Computed values

1. TlSe-type KInS2 (I4/mcm), Hg substituting for In, 1 in 8: r2SCAN+rVV10 calculated largest gap near E_F 2.552 eV, calculated E_LUMO − E_HOMO 0.000 eV
2. CrAsSe (P2_13), neutral missing chromium atom, 24 atoms/cell: N12-SX calculated largest gap near E_F 1.065 eV, calculated E_LUMO − E_HOMO 1.065 eV, net magnetic moment of the simulation cell (spin only) 18 Bohr magnetons, largest local magnetic moment (spin contribution) 2.915 Bohr magnetons
3. Ir2S3 (Pbcn), substitutional lead impurity at the iridium site, substitution level 1/16: HSE calculated largest gap near E_F 1.096 eV, calculated E_LUMO − E_HOMO 0.000 eV
4. chalcopyrite CuGaTe2 (I-42d), substitutional chlorine impurity at the tellurium site, substitution level 1/16: HSE calculated largest gap near E_F 1.026 eV, calculated E_LUMO − E_HOMO 0.000 eV [measured: undoped CuGaTe2 (I-42d): band gap = 1.24 eV (at about 300 K)]
5. MgAl2O4 spinel (Fd-3m), Cu substituting for Al, 1 in 16: TPSSh calculated largest gap near E_F 3.513 eV, calculated E_LUMO − E_HOMO 2.363 eV, net magnetic moment of the simulation cell (spin only) 2 Bohr magnetons, largest local magnetic moment (spin contribution) 0.956 Bohr magnetons
6. K2AgVSe4 (Fddd), Cl substituting for Se, 1 in 16: HISS calculated largest gap near E_F 2.288 eV, calculated E_LUMO − E_HOMO 2.288 eV, net magnetic moment of the simulation cell (spin only) 1 Bohr magnetons, largest local magnetic moment (spin contribution) 1.113 Bohr magnetons
7. HfGaF5 (C2/c), substitutional niobium impurity at the hafnium site, substitution level 1/4: DD-RSH-CAM (remark: doubtful) calculated largest gap near E_F 5.841 eV
8. Rb4IrO4 (I4/m), neutral O interstitial, 36-atom cell: GW (G0W0@r2SCAN) (remark: not the ground state) calculated largest gap near E_F 2.489 eV, calculated E_LUMO − E_HOMO 2.489 eV
9. MgZn2SSe2 (I-4m2), substitutional antimony impurity at the selenium site, substitution level 1/10: PBE0 calculated largest gap near E_F 1.957 eV, calculated E_LUMO − E_HOMO 1.957 eV, net magnetic moment of the simulation cell (spin only) 1 Bohr magnetons, largest local magnetic moment (spin contribution) 0.306 Bohr magnetons
10. Y2Sc3In3N8 (P-4m2), neutral yttrium antisite on the indium site (site 3 of 3), 32 atoms/cell: TPSSh calculated largest gap near E_F 1.547 eV, calculated E_LUMO − E_HOMO 1.547 eV
11. Ca3SiO (Imma): PBE0 calculated largest gap near E_F 1.068 eV, calculated E_LUMO − E_HOMO 1.068 eV [measured: band gap = 0.87 eV (powder, diffuse reflectance)]
12. Rb2P3 (Fmmm): HSE calculated largest gap near E_F 1.367 eV, calculated E_LUMO − E_HOMO 1.367 eV
13. InAl3AsSb3 (Pm), substitutional gallium impurity at the aluminum site (next to 1 As and 3 Sb), substitution level 1/12: HSE calculated largest gap near E_F 0.814 eV, calculated E_LUMO − E_HOMO 0.814 eV
14. AlPSSe3 (P1): DD-r2SCANH calculated largest gap near E_F 3.095 eV, calculated E_LUMO − E_HOMO 3.095 eV
15. MgIn2Se4 (P-42m), neutral indium antisite on the magnesium site, 28 atoms/cell: GGA-PBEsol calculated largest gap near E_F 0.993 eV, calculated E_LUMO − E_HOMO 0.000 eV
16. RbTlS2O8 (R32): DD-RSH-CAM (remark: doubtful) calculated largest gap near E_F 6.314 eV